Measurements on Li3In2 (R-3m) find a volume of 19.18 Å³/atom (diffraction). With MACE-MPA-0 (machine-learned potential), we obtain for Li3In2 [R-3m] a cell volume per atom of 19.1 A^3/atom. Calculations on CuMgS2 [P-4m2] with PET-OMat-S (machine-learned potential) yield a ΔHf of -0.70 eV atom⁻¹.